Simulation summary

- Lu2W3O12 in P-4: GGA-PBE theoretical band gap 4.16 eV
- TiTl2Br6 in P4/mnc, No. 128: HSE06 hybrid DFT theoretical band gap 2.36 eV
- Ta3SrAg3O10 in Fmm2, No. 42: GGA-PBE theoretical band gap 1.52 eV
- AuLiF2 in P4_2/mcm, No. 132: HSE06 hybrid DFT theoretical band gap 1.99 eV
- Cd2SrAs2 in P-3m1, No. 164: HSE06 hybrid DFT theoretical band gap 0.87 eV
- β-ZrNBr: HSE06 hybrid DFT theoretical band gap 2.34 eV
- ilmenite NaSbO3 in R-3: an optimally tuned hybrid with spin-orbit coupling theoretical band gap 5.49 eV; vs lab value: band gap = 3.6 eV (ilmenite)
- PtLi2H4 in I4/mmm, No. 139: HSE06 hybrid DFT theoretical band gap 1.75 eV
- BiAgOSe in P4/nmm, No. 129: HSE06+D3 theoretical band gap 1.13 eV; vs lab value: band gap = 0.96 eV (powder, optical characterization)
- SnHgTl2Se4 in I-42m, No. 121: r2SCAN meta-GGA theoretical band gap 1.04 eV; vs lab value: band gap = 1.26 eV
- K2VIO7 in P-1: r2SCAN+U theoretical band gap 2.85 eV
- Ga2CdS4 in P-3m1, No. 164: HSE06 hybrid DFT theoretical band gap 1.53 eV; vs lab value: Ga2CdS4 (defect chalcopyrite, I-4): band gap = 3.44 eV (298 K)
- MnSrSbAs in Pnma, No. 62: r2SCAN meta-GGA theoretical band gap 0.00 eV
- Fe2CuNaS4 in P2_1, No. 4: r2SCAN meta-GGA theoretical band gap 0.85 eV
- H2O in Cmc21: GGA-PBE theoretical band gap 5.56 eV; vs lab value: H2O (ice, P63/mmc): optical gap = 7.4 eV (ultraviolet absorption edge)
- Sc6BeZnN2 in Fm-3m: r2SCAN meta-GGA theoretical band gap 0.00 eV
- NaCl-type CuBr: HSEsol theoretical band gap 1.88 eV; vs lab value: CuBr (zinc blende, F-43m): band gap = 2.91 eV (300 K)
- VLi2O2 in P-3m1, No. 164: HSE06 hybrid DFT theoretical band gap 3.70 eV
- AlLiK2Sb2 in Ibam, No. 72: GGA-PBE theoretical band gap 1.12 eV
- RhTe6I3 in R-3c: HSE06 hybrid DFT theoretical band gap 1.44 eV
- Te2BrCl in C2/m, No. 12: HSE06 hybrid DFT theoretical band gap 1.47 eV
- Lu2CS in R-3m, No. 166: HSE06 hybrid DFT theoretical band gap 0.34 eV
- MgCuAcS3 in P2_1/m, No. 11: HSEsol theoretical band gap 1.94 eV
- VLaLi2N3 in C2/m, No. 12: HSE06 hybrid DFT theoretical band gap 0.73 eV